Simulation summary

tetragonal Zn2SeS (P-4m2, tetragonal), 1 + 1 superlattice by GGA-PBEsol => volume per atom 20.7 Å^3/atom
monoclinic ScBiS2 (C2/c, monoclinic), -0.8% uniaxial strain along [010] by MACE-MPA-0 (machine-learned potential) => volume per atom 25.1 Å^3/atom
monoclinic CSi7 (Cm, monoclinic) by PET-OMat-S (machine-learned potential) => volume per atom 17.5 Å^3/atom
orthorhombic Nb4Mo3Pt (Pmmm, orthorhombic) by r²SCAN+SOC => volume per atom 16.7 Å^3/atom
rhombohedral In4AlN5 (R3m, rhombohedral) by GGA-PBEsol => volume per atom 14.5 Å^3/atom
hexagonal BaSrZn4 (P6/mmm, hexagonal) by GGA-PBEsol => volume per atom 25.4 Å^3/atom
tetragonal Hf2MoIn (P4/mmm, tetragonal) by SCAN => volume per atom 19.6 Å^3/atom
rhombohedral Cd4HgSe5 (R3m, rhombohedral), at 4 GPa by r²SCAN => volume per atom 27.1 Å^3/atom
tetragonal CsMg4PAs2 (P4/mmm, tetragonal), at 1.5 GPa by DFT-LDA => volume per atom 23.6 Å^3/atom
trigonal CaCd2Sb2 (P-3m1, trigonal), at 2 GPa by GGA-PBEsol => volume per atom 26.7 Å^3/atom [measured: CaCd2Sb2 (P-3m1) at ambient pressure: volume 28.44 Å³/atom (diffraction)]
Zr3Pd4Sb4 (I-42m) by GGA-PBEsol => volume per atom 22.4 Å^3/atom
tetragonal TiNb2Si2 (P4/mbm, tetragonal) by MS2 => volume per atom 15.4 Å^3/atom
CsCl-type titanium monoaluminide by EAM (force field) => volume per atom 17.9 Å^3/atom
Nb2CN (Pmmn) by GGA-PBEsol => volume per atom 10.8 Å^3/atom
Ba2SrSiCl2 (Immm) by GGA-PBEsol (remark: doubtful: it relaxed to a cell whose proportions differ from the given one's by over 8%) => volume per atom 32.6 Å^3/atom
BaPd2Ge (R-3m) by HSEsol => volume per atom 22.7 Å^3/atom